DFT results

crystal	space group	case	method	remark	highest optical phonon frequency at Γ [cm⁻¹]	expt.
Ti3Ir2Ga3	P-62m	-	PBEsol	without LO-TO splitting	313	-
Bi2S3	R-3c	-0.8% uniaxial strain along [0001]	r2SCAN	without LO-TO splitting	288	-
Al₃Ni₂	Immm	(100) in-plane biaxial strain of +1%	PBEsol	without LO-TO splitting	352	-
GaSb₂BP₄	Pm	-	r2SCAN	without LO-TO splitting	720	-
MgHg₂Zn₄O₇	R3m	-	MACE-MPA-0 (machine-learned potential)	without LO-TO splitting	552	-
YSc₃GaN₅	R3m	-	PET-OMat-S (machine-learned potential)	without LO-TO splitting	632	-
ZrN	P-62m	-	LDA	without LO-TO splitting	692	-
In₂Ga₃P₃S₃	Pmm2	-	MACE-MPA-0 (machine-learned potential)	without LO-TO splitting	363	-
LiYTeSe	R3m	-	r2SCAN	without LO-TO splitting	245	-
chalcopyrite silver gallium selenide	-	P = 6 GPa	r2SCAN	without LO-TO splitting	278	AgGaSe2 (I-42d) at ambient pressure: highest zone-centre phonon 254.8 cm⁻¹ (Raman scattering)
Ba2RuZnO6	Fm-3m	-2% uniaxial strain along [111]	PBEsol	not the ground state; without LO-TO splitting	725	-
LuY₂N₃	Imm2	-	PBEsol	without LO-TO splitting	552	-
CuSi₂P₃	Imm2	P = 12 GPa	PBEsol	without LO-TO splitting	581	-
NaBO2	Cmc21	-3% uniaxial strain along [010]	PET-OMat-S+D3(BJ) (machine-learned potential)	doubtful: it relaxed to a cell whose proportions differ from the given one's by over 8%; without LO-TO splitting	1439	-
Ba₂BeN₂	I4/mmm	-	r2SCAN	without LO-TO splitting	1193	-
zinc cyanamide (ZnCN₂)	I4̄2d	ε_[110] = -0.5%, uniaxial	r2SCAN	without LO-TO splitting	2110	-